{"compound": "AgAlO2", "space_group": "I-42d", "observed": "AgAlO2 (3-layer polytype, R-3m): highest zone-centre phonon = 711 cm⁻¹ (powder, Raman)", "method": "r²SCAN", "remark": "without LO-TO splitting", "ω_max(Γ) [1/cm]": 824}
{"compound": "L12 TiPd3", "space_group": "Pm-3m", "method": "HSE06", "remark": "without LO-TO splitting", "ω_max(Γ) [1/cm]": 219}